Calculations on orthorhombic ordered InP0.5As0.5 in #31 with GFN1-xTB (tight binding) yield a volume per atom of 27.3 Å³ per atom.
With PBE+D3(BJ), we obtain for monoclinic HfS3 in #11 (ε_[001] = -1%, uniaxial) a volume per atom of 19.7 Å³ per atom.
With rev-vdW-DF2, we obtain for SbBN2 in Pmmn a volume per atom of 11.7 Å³ per atom.
Calculations on karrooite (MgTi2O5) ((100)-plane biaxial strain: +1%) with PET-OMAD-S (machine-learned potential) yield a volume per atom of 11.4 Å³ per atom. In experiments on unstrained MgTi2O5 (Cmcm), the volume is 11.37 Å³/atom (diffraction).